CdVBi2 (R-3m) / DFT (LDA) / D(E) averaged from about 0.2 eV below to about 0.2 eV above EF: 0.698 states/eV per atom / average Fermi velocity: 3.424 10⁵ m/s
chalcopyrite silver indium diselenide (I-42d, tetragonal) / DFT (PBEsol) / volume per atom: 27.3 Å³/atom [experimental value: volume 27.27 Å³/atom (diffraction)]
CrScH2 (Pmmm, orthorhombic), ε_[001] = +1%, uniaxial / MACE-MPA-0 (machine-learned potential) / elastic strain energy: 0.296 meV atom⁻¹ / longitudinal stress in uniaxial tension (+) or compression (−): 0.912 GPa
ordered AlAs0.5Sb0.5 (R3m, rhombohedral) / PBE+D3 / formation enthalpy: -0.30 eV atom⁻¹
GeSiC2 (P-6m2) / GW (G0W0 from PBE) / calculated band-gap energy: 2.07 eV
Au4Co2Fe (R-3m, rhombohedral) / DFT (PBE) / D(E) averaged from about 0.2 eV below to about 0.2 eV above EF: 1.060 states/eV per atom / spin polarisation in the vicinity of the Fermi level: -72.75 % / maximum site-projected spin moment: 2.925 Bohr magnetons
CuNaH2Te2 (Pccm, orthorhombic) / WC / harmonic average of the effective mass of holes over crystal directions: 0.674 m_0
Co3NiSiSn (P3m1, trigonal) / DFT (PBEsol) / formation enthalpy: -0.17 eV atom⁻¹
CdSnO3 (C2/m), -2.4% biaxial strain in the (100) plane / DFT (LDA) (remark: doubtful) / harmonic average of the effective mass of holes over crystal directions: 0.852 m_0
Ba2VIrO6 (Fm-3m) / PBE+U / net magnetization: 0.00 μ_B/atom
NaTlGeF6 (F-43m) / HSE06@PBE / calculated band-gap energy: 6.51 eV
Li2ScYS4 (C2/m) / GW (G0W0 from PBE) / calculated band-gap energy: 3.19 eV
Pb3MgO4 (I4mm, tetragonal) / PBE0@PBE / calculated smallest direct gap: 3.898 eV
TiO2 (titania) (Pnma, orthorhombic) / DFT (PBEsol) / volume per atom: 16.7 Å³/atom [experimental value: TiO2 (P42/mnm): volume 10.39 Å³/atom (300 K, diffraction)]
Hf2ZrSiO8 (I-42m) / DFT (PBEsol) / formation enthalpy: -3.43 eV atom⁻¹
K3MnF6 (P-1) / PBE+U / volume per atom: 17.4 Å³/atom